Computed values

crystal	space group	system	observed	method	remark	result
Nb2W2C3	Imm2, no. 44	-	-	MS1	-	electronic density of states near the Fermi level (within about 0.2 eV) 0.418 states/eV per atom
PbGe2Si5	Pmm2, no. 25	-	-	optB88-vdW	-	formation energy from the elements 0.18 eV per atom
Ga5AlP4Sb2	Pmm2, no. 25	(001) in-plane biaxial strain of +1.5%	-	HSE06	-	calculated lowest direct bandgap 1.064 eV; energy relative to the unstrained structure 3.941 meV atom⁻¹; average of the two in-plane principal stresses (tension taken as positive) 1.795 GPa
GaAl3Sb4	P-4m2, no. 115	-	-	PBEsol	without LO-TO splitting	highest phonon wavenumber at q = 0 (without LO–TO splitting) 335 cm-1
SrCaS2	R-3m	-	-	TASK	-	calculated lowest direct bandgap 4.482 eV
tungsten oxytribromide	C2/m, no. 12	under uniaxial strain of -1% in the [100] direction	-	vdW-DF-cx	-	electronic density of states near the Fermi level (within about 0.2 eV) 0.971 states/eV per atom; energy relative to the unstrained structure 0.164 meV atom⁻¹; stress along the uniaxial loading direction (positive for tension) -0.289 GPa
CoIr7	Fm-3m	-	-	HISS	-	lowest ω_opt(Γ) (< 0 if imaginary) 110.1 cm-1
SrNiSiN	P4/nmm, no. 129	using the SrNiGeN cell parameters	-	HSEsol+SOC	doubtful	electronic density of states near the Fermi level (within about 0.2 eV) 0.156 states/eV per atom
LuZr2N3	I4/mmm, no. 139	-	-	AM05	-	atomic volume 12.1 Å3/atom
stannite copper cadmium germanium selenide	I-42m, no. 121	under uniaxial strain of -0.8% in the [100] direction	-	r²SCAN	-	energy relative to the unstrained structure 0.198 meV atom⁻¹; stress along the uniaxial loading direction (positive for tension) -0.341 GPa
bismuth sulfobromide	P2_1/m, no. 11	(100) in-plane biaxial strain of -0.8%	unstrained BiSBr (Pnma): optical gap = 1.96 eV (optical absorption)	r2SCAN+D3(BJ)	-	calculated band gap 1.72 eV
LuH2Se2Cl	P2_1/m, no. 11	-	-	PBEsol	-	lowest ω_opt(Γ) (< 0 if imaginary) -115.3 cm-1; average ε_∞ 5.109; polarization-averaged long-wavelength refractive index 2.260
LaCuO3	R-3c, no. 167	-	volume = 11.54 Å³/atom (diffraction)	vdW-DF	-	atomic volume 12.5 Å3/atom
TiNb5	Cmmm, no. 65	10 GPa	-	SevenNet-l3i5 (machine-learned potential)	without LO-TO splitting	highest phonon wavenumber at q = 0 (without LO–TO splitting) 217 cm-1
AgTi2As3	P-4m2, no. 115	-	-	PBEsol	without LO-TO splitting	highest phonon wavenumber at q = 0 (without LO–TO splitting) 270 cm-1
Zr3C2	P-3m1	-	-	vdW-DF2	-	calculated band gap 0.00 eV
BaMnGa2Ge	P4/mmm, no. 123	(100) in-plane biaxial strain of +2.4%	-	PBEsol+DMFT	-	long-time d-shell moment in the paramagnet (maximum over sites) 0.482 μB; largest equal-time local magnetic moment of any d shell 2.065 μB; quasiparticle mass renormalization 1.366
CeScSi	I4/mmm, no. 139	-	-	PBEsol	-	lowest ω_opt(Γ) (< 0 if imaginary) 66.60 cm-1
CsMgAgS2	Cmme, no. 67	(010) in-plane biaxial strain of -3%	-	HISS+SOC	-	calculated lowest direct bandgap 3.514 eV; energy relative to the unstrained structure 8.351 meV atom⁻¹; average of the two in-plane principal stresses (tension taken as positive) -1.677 GPa
Li3N	Pm-3m	+1% uniaxial strain along [001]	-	BEEF-vdW	-	calculated lowest direct bandgap 1.727 eV
ZnInF6	R-3	+5.4% shear strain between [0001] and [1-100]	-	TM	-	calculated band gap 0.00 eV
Sn2Ge3C	P3m1, no. 156	-	-	PBEsol	-	formation energy from the elements 0.41 eV per atom
AlAuOSe	Cmme, no. 67	-	-	HSE06	-	lowest ω_opt(Γ) (< 0 if imaginary) -153.6 cm-1
MgTaN2	P4/mmm	-	-	r²SCAN	-	electronic density of states near the Fermi level (within about 0.2 eV) 0.174 states/eV per atom; average Fermi velocity 9.637 10⁵ m/s; intraband plasma frequency ω_p (isotropic average) 6.808 eV; intraband plasma energy for polarisation parallel to the basal plane 6.957 eV; ħω_p,c 6.499 eV; ρ_0λ averaged over transport directions 11.06 10⁻¹⁶ Ω m²